Ba8Ca7La8Bi8ZnO48 (C2/m) by hybrid DFT (HSE06) → heat of formation -2.37 eV/atom
Hg1 Se4 Si1 Sr1 (1 1 0) surface (Ama2, #40) by r²SCAN+rVV10 → VBM depth below vacuum 5.80 eV
Th$_2$HTe$_3$ (Pnma) by DFT (r2SCAN) → incompressibility 69 GPa
Mg$_3$SeS$_2$ (P$\bar{3}$m1) by HSEsol → heat of formation -1.56 eV/atom
CoMoC2O4N2H8 (P21/c) by hybrid DFT (HSE06) → calculated direct band gap 3.83 eV
Li$_2$Cr$_3$TiO$_8$ (R$\bar{3}$m) by r²SCAN+U → incompressibility 144 GPa
Th$_5$GeSb$_4$ (I4/m) by r²SCAN+rVV10 → volume 31.2 Å³ per atom
CaYb$_2$O$_4$ (Pnma) by DFT (r2SCAN) → calculated direct band gap 0.60 eV
C$_4$O$_2$N$_{10}$ (P2$_1$/c) by r²SCAN+rVV10 → heat of formation 0.30 eV/atom
CrOCl (Pmmn) by r²SCAN+U+rVV10 → incompressibility 50 GPa; vs lab value: bulk modulus = 29 GPa (orthorhombic FeOCl-type layered ambient phase, single crystal, single-crystal x-ray diffraction in diamond anvil cell)
Y$_{16}$BiMo$_{15}$O$_{48}$ (P$\bar{1}$) by r²SCAN+U → largest site-resolved magnetic moment 1.70 Bohr magnetons, saturation magnetisation μ_0M_s 0.03 T, ferromagnetic stabilization energy relative to the lowest competing magnetic order -55 meV per magnetic atom
andalusite-type Al$_2$GeO$_5$ by DD-r²SCANH with spin-orbit coupling → calculated band gap 7.82 eV
ZrMoO$_4$ (P2/c) by r²SCAN+U (remark: the magnetic order is undecided) → largest site-resolved magnetic moment 1.12 Bohr magnetons, saturation magnetisation μ_0M_s 0.32 T, ferromagnetic stabilization energy relative to the lowest competing magnetic order 0.0 meV per magnetic atom
ordered Hf$_{0.5}$Ti$_{0.5}$Ge$_2$ (Amm2) by DFT (r2SCAN) → volume 17.0 Å³ per atom
PF$_5$ (P6$_3$/mmc) by r²SCAN+rVV10 → shear modulus 8 GPa, Young's modulus E 19 GPa
MoN (P63/mmc), (10-10) surface by DFT-PBEsol → specific surface energy 2.32 J m⁻²